Simulation summary

At the rVV10 level, a (100)-oriented film of InSb (indium(III) antimonide) (thickness ≈ 12 Å, As substituted for the outermost Sb) shows a work function of 4.79 eV.

According to r2SCAN+rVV10, a (0001)-oriented film of Ag2In3 (thickness ≈ 12 Å, Sb substituted for the outermost In) (remark: doubtful) has a work function of 4.44 eV.

At the WC level, a (11-20)-oriented film of Ga2Y (with a thickness of about 13 Å) shows a work function of 4.29 eV.

At the r2SCAN meta-GGA level, an Al4Cu(001) slab in Immm (14.0 Å thick) shows a work function of 4.00 eV.

At the r2SCAN+SOC level, the (10-10) surface of WN in P63mc (7.5 Å film) shows a work function of 4.36 eV. Experimentally, WN (phase not stated) has a work function of 5 eV.

According to PBE+D3(BJ), an isolated sheet of MoSeTe in Pmn2_1 (3-layer slab) (remark: doubtful) has a work function of 4.31 eV.

At the DFT-LDA level, an isolated sheet of 1T'-molybdenum ditelluride (1 layer thick) shows a work function of 4.72 eV. In the lab, MoTe2 (1T' (monoclinic), P21/m) shows a work function of 4.5 eV (film, UPS).

At the r2SCAN meta-GGA level, an AgMg2Zn(110) slab in Fm-3m (14.1 Å thick) shows a work function of 4.03 eV.

At the DFT (PBE) level, a RhRu(11-20) slab in R-3m (5.4 Å thick) shows a work function of 4.70 eV.

At the DFT-LDA level, an isolated sheet of IPTi in P3m1 (4-layer slab) (remark: doubtful) shows a work function of 3.84 eV.

According to DFT (PBEsol), a C2SiTa(11-20) slab in P6_3mc (6.4 Å thick) has a work function of 4.03 eV.

At the r2SCAN meta-GGA level, a (100)-oriented film of AlCu (with a thickness of about 11 Å) shows a work function of 4.68 eV.

At the DFT (PBE) level, the (11-20) surface of CoNiCu in P3m1 (3.8 Å film) shows a work function of 4.41 eV.

According to r2SCAN+rVV10, a (0001)-oriented film of Pd2Rh (≈14-Å-thick layer, film plane {111} in the underlying cubic frame, outermost Pd exchanged for Cu) (remark: doubtful) has a work function of 4.66 eV.

According to rev-vdW-DF2, a Mo2TaW2(100) slab in C2/m (19.4 Å thick) has a work function of 4.61 eV.

According to DFT (PBEsol), a PtSiV(10-10) slab in P6_3/mmc (3.6 Å thick) has a work function of 4.94 eV.

According to DFT (PBE), an AgAl2Cu(110) slab in P4mm (7.9 Å thick) has a work function of 4.35 eV.

At the DFT (PBE) level, the (110) surface of NaPb in P4/mmm (11.9 Å film) shows a work function of 3.14 eV.

According to DFT (PBE), a BaPSe3(010) slab in P2_1/c (12.2 Å thick) has a work function of 4.30 eV.

At the DFT (PBEsol) level, a C3Ta2Zr(10-10) slab in P-3m1 (5.5 Å thick) shows a work function of 4.56 eV.

At the DFT (PBE) level, a (0001)-oriented surface of Re (rhenium) in P6_3/mmc (6.7 Å thick) shows a work function of 5.03 eV. Measurements on Re (hcp, P63/mmc) find a work function of 5.5 eV ((0001) face, highest reported value).

At the r2SCAN meta-GGA level, the (110) surface of half-Heusler TiPtGe in F-43m (6.3 Å film) shows a work function of 4.35 eV.

According to DFT (PBE), a (110)-oriented film of AgCuNiSn (thickness ≈ 9 Å, In substituted for the outermost Sn) has a work function of 4.42 eV.

At the PBE+D3(BJ) level, an isolated sheet of SSe5Sn2V in Cm (2-layer slab) (remark: doubtful) shows a work function of 5.66 eV.

At the r2SCAN meta-GGA level, a MgN2Ta(110) slab in P4/mmm (6.5 Å thick) (remark: doubtful) shows a work function of 2.43 eV.

According to r2SCAN meta-GGA, the (110) surface of TiMg in Pm-3m (9.4 Å film) has a work function of 3.67 eV.

At the r2SCAN meta-GGA level, a CoFe2Mn(110) slab in P4mm (8.0 Å thick) shows a work function of 4.64 eV.

At the DFT (PBE) level, an Al2Cu2Pt(001) slab in C2/m (4.5 Å thick) shows a work function of 4.07 eV.

At the r2SCAN+SOC level, a HfSi2Ti(110) slab in Pmc2_1 (9.0 Å thick) shows a work function of 3.37 eV.

At the vdW-DF-cx level, a (11-20)-oriented surface of MoN (molybdenum mononitride) in P6_3/mmc (5.7 Å thick) shows a work function of 4.06 eV. Experiment gives MoN (phase not stated) a work function of 5.33 eV (capacitor top electrode material).

According to DFT (PBEsol), a fcc cobalt(001) slab (5.2 Å thick) has a work function of 4.85 eV. Experimentally, Co (fcc, Fm-3m) has a work function of 5 eV.

At the DFT (PBEsol) level, a Cr2N5Ti3(100) slab in C2/m (8.5 Å thick) shows a work function of 3.67 eV.